Calculated properties

Formula	Symmetry	System	Theory	Remark	Mean atomic volume [Å^3/atom]	experiment
calcium scandate (CaSc₂O₄)	Pnma	+1.5% uniaxial strain along [010]	GGA-PBEsol	-	11.6	unstrained CaSc2O4 (Pnma): volume 12.20 Å³/atom (diffraction)
Co₂RhTa	P4/mmm	-1% biaxial strain in the (100) plane	PET-OMat-S (machine-learned potential)	-	12.9	-
C₁₀H₈Cl₂CuI₂N₂	P-1	-	r2SCAN+D3(BJ)-ATM	-	13.5	volume 13.66 Å³/atom (120 K, diffraction)
TaW5Mo4	P4/mmm	+1.5% biaxial strain in the (001) plane	r²SCAN	-	16.3	-
K₃CsS₂	P-4m2	-	r²SCAN	-	37.0	-
BaScAuTe3	Cmcm	-0.8% biaxial strain in the (001) plane	HSE	-	30.1	-
Pt₅Mo₃	Pmm2	+3.6% uniaxial strain along [100]	PET-OMat-S (machine-learned potential)	-	15.7	-
YNaSSe	R3m	-	AM05	-	23.8	-
ScInN₂	P-3m1	-	DFT-LDA	-	13.5	-
Fe₈TiHf₃	R3m	-0.75% biaxial strain in the (10-10) plane	GGA-PBEsol	doubtful	13.1	-
FePd	C2/m	-	GGA-PBEsol	-	13.2	-
ZnAgLaSr	Pm	-	PET-MAD-S 1.6 (machine-learned potential)	doubtful: it relaxed to a cell whose proportions differ from the given one's by over 8%	29.2	-